HSE06 hybrid DFT run on MgBe2P2 (space group P-3m1) finished: calculated VBM–CBM gap = 1.29 eV
a fit to the RPA's screening (on r2SCAN's bands) run on Be7Se4S3 (space group P63) finished: reciprocal screening length = 1.30 Å⁻¹
HSE06 hybrid DFT run on CsInCl3 (space group Fm-3m) finished: calculated VBM–CBM gap = 2.04 eV; vs lab value: CsInCl3 (charge-ordered distorted double perovskite, I4/m): optical gap 3.0 eV (300 K, optical absorbance)
r2SCAN meta-GGA run on CuAu-ordered CuAlSe2 finished: formation energy = -0.74 eV/atom